According to PET-OMAD-S (machine-learned potential), AgLa [Pm-3m] has a volume per atom of 26.7 Å^3/atom. In the lab, it shows a volume of 26.58 Å³/atom (diffraction).